First-principles data

According to rMS-RPBEl, the (111) facet of cesium hexabromouranate(IV) (Cs₂UBr₆) (Fm3̄m, no. 225) (6.4 Å thick film) (remark: doubtful: it includes the strain energy of another functional's geometry) has a surface energy per unit area of -0.06 J/m2.

At the PBEsol level, a Bi substitutional on Cu (Bi_{Cu}) in CuZnO₂ (P3m1, no. 156) (11.1% Bi-doped) shows a density of states N(E) averaged over approximately EF ± 0.4 eV of 0.648 states/eV per atom.

According to PBEsol, Sr₂Au₄ZnGe₃ (P4̄m2, no. 115) has a density of states N(E) averaged over approximately EF ± 0.4 eV of 0.406 states/eV per atom.

At the HSE06 level, the Sr₂FeTaO₆(010) surface (P2₁/c, no. 14) (11.2 Å thick film) (remark: not the ground state) shows a computed bandgap of 2.90 eV. Measurements on Sr2FeTaO6 (alloy, Pnma) find a band gap of 2.08 eV (nanostructure, diffuse reflectance).

According to HISS, the Hf₂TiMoN₂(010) surface (Amm2, no. 38) (7.5 Å thick film) (remark: doubtful: it includes the strain energy of another functional's geometry) has a surface energy per unit area of 2.74 J/m2.

At the HSEsol level, the (110) surface of NaCaCoH6 (F-43m) (7.3 Å film) shows an ionization potential of 6.42 eV.

According to r2SCAN+SOC, ZrPtSi2 (Cmcm) has a density of states N(E) averaged over approximately EF ± 0.2 eV of 0.173 states/eV per atom.

According to PBEsol+D3(BJ), BeAg2SnSe4 (I-42m) has a density of states N(E) averaged over approximately EF ± 0.4 eV of 0.191 states/eV per atom.